PBEsol predicts that L12 Ir3Ta has a mean density of states in a window of roughly ±0.2 eV centred on E_F of 0.355 states/eV per atom and a ⟨v_F⟩ of 6.170 10⁵ m/s.

PBE predicts that Au4In7Bi (Amm2) has a mean density of states in a window of roughly ±0.4 eV centred on E_F of 0.350 states/eV per atom.

PET-OMAD-S (machine-learned potential) predicts that Nb3SnPb2O9 (P-3m1) (+2% strain applied along the [11-20] axis) has a total energy per atom referenced to zero strain of 1.681 meV/atom and a uniaxial normal stress (compression negative) of 2.088 GPa.

AM05 gives PtCs2C2 (P-3m1) a cell volume per atom of 29.1 Å3/atom. When it is measured, the volume is 28.71 Å³/atom (diffraction).

rev-vdW-DF2 predicts that Cu5Ni4Pt (P4/mmm) has a net spin moment of 0.12 Bohr magnetons per atom.

PBE0@PBE gives SnSi3O8 (C2/m) a calculated bandgap energy of 6.39 eV.

PBEsol predicts that ZnCdMg2O4 (P3m1) (+1% (11-20) biaxial strain) (remark: without LO-TO splitting) has a top zone-centre optical mode of 609 cm⁻¹.

PBE gives Zr3HfCN3 (R3m) (+2.4% (0001) biaxial strain) a cell volume per atom of 12.7 Å3/atom.

PBEsol gives CuNaS (P4/nmm) (+3% (001) biaxial strain) a lowest ω_opt(Γ) (< 0 if imaginary) of 66.56 cm⁻¹.

optB88-vdW gives La2GeSiO7 (Cm) a CBM effective mass of 0.55 m₀.

PBE predicts that Nb2SrBaO6 (P4/mmm) has a mass density of 6.127 g/cm3, an average nearest-neighbor distance of 2.214 Å, a lattice constant a of 5.797 Å, a unit cell dimension c of 4.086 Å and a mean distance between the niobium site and the 6 closest atoms of 2.048 Å.

rev-vdW-DF2 gives MoTe2 (P21/m) a cell volume per atom of 25.5 Å3/atom. As measured, MoTe2 (P63/mmc) has a volume of 24.96 Å³/atom (diffraction).

PBEsol predicts that MoTiS2Se2 (P3m1) (remark: doubtful: it includes the strain energy of another functional's geometry) has a ΔH_f of -1.07 eV atom⁻¹.

MACE-MPA-0+D3(BJ) (machine-learned potential) predicts that Mg2GeSiO6 (R3) has an elastic tensor component C44 of 94.74 GPa, a ν_VRH of 0.248, a longitudinal sound velocity v_l (polycrystalline) of 8.781 km s⁻¹, a v_t (polycrystal) of 5.085 km s⁻¹ and a Debye temperature (elastic) of 798.0 K.

PET-OMat-S (machine-learned potential) gives α-Mg3Sb2 (-1.6% strain applied along the [0001] axis) (remark: without LO-TO splitting) a top zone-centre optical mode of 239 cm⁻¹.

PBE predicts that ZnCdSiTe4 (Aem2) (remark: doubtful: it includes the strain energy of another functional's geometry) has a relative energy E_rel (reference: I-4 ordering) of 1.546 meV/atom.

PET-OMat-S (machine-learned potential) gives CrLaAsS (P4/nmm) a ΔH_f of -1.00 eV atom⁻¹.

r2SCAN gives MgCd5S3Se3 (P3m1) a Debye temperature (elastic) of 208.6 K.

PBEsol gives AlNiY3S7 (P6_3) (ferromagnetic (0001) sheets with alternating magnetization) (remark: doubtful: it includes the strain energy of another functional's geometry) a total energy relative to the FM-initialised calculation of -68.36 meV per Ni atom.

PW91 predicts that Au2LiK (P4/mmm) (pressurized to 2 GPa) has a calculated bandgap energy of 0.00 eV.

PBE predicts that Zn3SrO4 (R-3m) has a calculated lowest direct band-gap energy E_dir of 1.678 eV.

PBEsol gives Al7GaN8 (P4/mmm) (remark: doubtful) a directional harmonic mean hole mass ⟨1/m_h*⟩⁻¹ of 0.592 m₀.

r2SCAN predicts that AlIn2AsSb2 (P3m1) (+3% (0001) biaxial strain) (remark: without LO-TO splitting) has a top zone-centre optical mode of 312 cm⁻¹.

LDA predicts that Pb2Si3C4Ge (P3m1) (+1.5% (0001) biaxial strain) has a mean density of states in a window of roughly ±0.2 eV centred on E_F of 0.164 states/eV per atom.

r2SCAN gives GaCu2ScO4 (P-3m1) (pressurized to 3 GPa) a cell volume per atom of 11.6 Å3/atom.

WC predicts that Al2CoTi (P4/mmm) has a mean density of states in a window of roughly ±0.2 eV centred on E_F of 0.876 states/eV per atom and a ⟨v_F⟩ of 3.039 10⁵ m/s.

r2SCAN gives VC (P-6m2) (-1% (0001) biaxial strain) a lowest ω_opt(Γ) (< 0 if imaginary) of 493.5 cm⁻¹.

PBEsol predicts that Sn2Ag3Cu3 (Pmm2) (+1% (001) biaxial strain) (remark: doubtful) has a total energy per atom referenced to zero strain of 0.947 meV/atom.

optB88-vdW predicts that SnCaO2 (P4mm) has a lowest ω_opt(Γ) (< 0 if imaginary) of 148.4 cm⁻¹.

PBE+D3(BJ) predicts that HfZr2TaSe8 (C2/m) (+1.2% shear strain between [001] and [010]) (remark: doubtful) has a mean density of states in a window of roughly ±0.4 eV centred on E_F of 0.283 states/eV per atom.

PBE gives VTaSe4 (P-6m2) (spins ferromagnetic) a calculated bandgap energy of 0.00 eV.

SevenNet-0 (machine-learned potential) predicts that AlBi2ScO6 (R3) has a lowest ω_opt(Γ) (< 0 if imaginary) of 74.61 cm⁻¹.